DFT results

crystal  space group  expt.  theory  remark  formation energy from the elements [eV/atom]
PtAl  R-3m  PtAl (P213): formation enthalpy -199.9 kJ/mol (quoted from the de Boer and Pretorius compilations)  r2SCAN-L  doubtful: it includes the strain energy of another functional's geometry  -0.81
Nb4Mn4Ni4Zn3Ga  P-43m  -  DFT-HSE06  -  0.26
AgAuGeO2  C2/c  -  WC  doubtful: it includes the strain energy of another functional's geometry  -0.50
Cd2Hg2Se3Te  R3m  -  PET-OMat-S (machine-learned potential)  -  -0.39
Cu2Au3Ge  Cmmm  -  BEEF-vdW  -  0.04
C14 NbCo2  P6_3/mmc  NbCo2 (Fd-3m): formation enthalpy -13.7 kcal/mol (298 K)  BEEF-vdW  doubtful: it includes the strain energy of another functional's geometry  -0.12
Ag8SiGe3S12  P1  -  DFT-PBEsol  -  -0.26
Ca3RhO6  Fm-3m  -  DFT (LDA)  doubtful: it includes the strain energy of another functional's geometry  -2.36
PdSnS  Pca2_1  -  WC  doubtful: it includes the strain energy of another functional's geometry  -0.56
GaAlNBi  Pmn2_1  -  DFT (LDA)  doubtful: it includes the strain energy of another functional's geometry  -0.21
KBe2BO3Br2  R32  -  DFT-r2SCAN  -  -2.47
Zr5Ir4Co  P4/mmm  -  SevenNet-l3i5 (machine-learned potential)  -  -0.70